Calculated properties

When orthorhombic Cu2CdGeO4 (space group Pmn21, No. 31) is calculated with HSE06 hybrid DFT, the calculated direct band gap is 0.69 eV, the crystal density is 6.04 g/cm3 and the energy relative to competing phases is 122 meV per atom.
When hexagonal CaAgBi (space group P63mc, No. 186) is calculated with HSE06 hybrid DFT, the calculated direct band gap is 0.17 eV.
We ran HSE06 hybrid DFT on triclinic Hg5S4O14 (space group P-1, No. 2) and found that its calculated direct band gap is 3.57 eV and its calculated band gap in the presence of spin-orbit coupling is 3.49 eV.
Measurements on CdZnSe2 (alloy, F-43m) find a band gap of 2.1 eV (experimental value quoted from Adachi's 2009 compilation). When tetragonal CdZnSe2 (space group P-4m2, No. 115) is calculated with HSE06 hybrid DFT, the calculated direct band gap is 1.77 eV, the calculated band gap in the presence of spin-orbit coupling is 1.63 eV, the crystal density is 5.38 g/cm3 and the energy relative to competing phases is 14 meV per atom.
We ran HSE06 hybrid DFT on triclinic CsIn(TeO3)BrCl (space group P-1, No. 2) and found that its calculated direct band gap is 4.68 eV.
When triclinic Bi2NOF11 (space group P1, No. 1) is calculated with HSE06 hybrid DFT, the calculated direct band gap is 4.61 eV.
We ran HSE06 hybrid DFT on tetragonal SiS2 (space group I-42d, No. 122) and found that its calculated direct band gap is 4.01 eV.
When tetragonal BaLa2ZnTe5 (space group I4/mcm, No. 140) is calculated with HSE06 hybrid DFT, the calculated direct band gap is 0.80 eV.